Simulation summary

GaAl4As5 (space group I-4m2) was studied in DFT (LDA), where its V/N equals 22 Å³/atom.
Within HSE03, Hf₂Nb₃V₃S₁₂ (space group P1) is found to have a V/N of 20 Å³/atom.
Within rVV10, ZrTi₂Se₆ (space group P3̄m1) is found to have a V/N of 24 Å³/atom.
NiAs-type aluminum arsenide (space group P6₃/mmc) was studied in GFN1-xTB (tight binding) (remark: doubtful: it relaxed to a cell whose proportions differ from the given one's by over 8%), where its V/N equals 17 Å³/atom. When AlAs (F-43m) is measured, the volume is 22.67 Å³/atom (diffraction).
Within PET-OMat-S (machine-learned potential), Mo₅Si (space group Cmmm) is found to have a V/N of 15 Å³/atom.
Within BEEF-vdW, BiSbSe₂Te (space group P2₁/m) (at p = 2 GPa) is found to have a V/N of 30 Å³/atom.
Al2CO (space group I-42d) was studied in PET-OMAD-S (machine-learned potential), where its V/N equals 11 Å³/atom.
ZrPt2S2Se4 (space group P3m1) was studied in rVV10, where its V/N equals 22 Å³/atom.